First-principles data

B2 La2 Ni1 Pd1 Rh4 (I4/mmm); DFT (PBEsol); longitudinal speed of sound in a polycrystal 5.119 km/s; transverse speed of sound in a polycrystal 2.480 km/s; elastic Debye temperature 337.1 K
Mo1 Ni1 Si1 (Imma); r2SCAN meta-GGA; volume 12.2 Å³ per atom
Co3 Sc1 Ti2 (P4/mmm); DFT-LDA; density of states within about 0.4 eV of the Fermi level 0.971 states/eV per atom
Mg1 S2 Zn1 (R-3m); GW (G0W0 from r2SCAN); calculated band gap 3.69 eV
Ti2V (P-3m1); PET-OMAD-S (machine-learned potential); elastic constant C11 121.2 GPa; elastic constant C12 134.0 GPa; elastic constant C13 94.79 GPa; elastic constant C33 150.9 GPa; elastic constant C44 14.60 GPa
Cu1 Lu2 O4 (Cmce), lattice parameters set to La₂CuO₄ values; r2SCAN meta-GGA; density of states within about 0.4 eV of the Fermi level 0.193 states/eV per atom
Al1 In1 Pd2 (P6₃/mmc); HSE06 hybrid DFT (remark: doubtful: it includes the strain energy of another functional's geometry); formation energy -0.83 eV per atom
C3 Si5 (I-42m), ε_[001] = +1.5%, uniaxial; MS-PBEl; volume 12.7 Å³ per atom
rutile germanium(IV) oxide, (110) plane strained biaxially by -2.25%, remaining dimensions unchanged; TPSSh; calculated smallest direct gap 3.730 eV [experiment: unstrained GeO2 (rutile, P42/mnm): band gap 4.68 eV]
Pt1 S8 Sn1 Zr2 (P3m1); TM; mean electron effective mass 0.64 electron masses
Rh1 Si2 (Fm-3m); DFT (PBEsol) (remark: doubtful: two programs disagree under PBEsol); electron-phonon coupling constant λ 0.737
Ga4AlSb4As (Imm2); r2SCAN meta-GGA; hole mass (harmonic mean over directions) 0.098 m_e
Ag8SF6 (R-3); r2SCANh+SOC; calculated band gap 0.97 eV
wurtzite zinc telluride, shear strain of +1.12% between the [0001] and [1-100] directions; DFT (PBEsol); energy relative to the unstrained cell 0.210 meV/atom; shear stress 0.216 GPa
chalcopyrite zinc germanium diarsenide, +1.2% isotropic strain within the (110) plane; LC-ωPBE; volume 21.8 Å³ per atom [experiment: unstrained ZnGeAs2 (I-42d): volume 22.40 Å³/atom (diffraction)]
Co2 Mn1 Ta2 V1 (C2/m); r2SCAN meta-GGA (remark: doubtful); net magnetic moment 0.53 μB per atom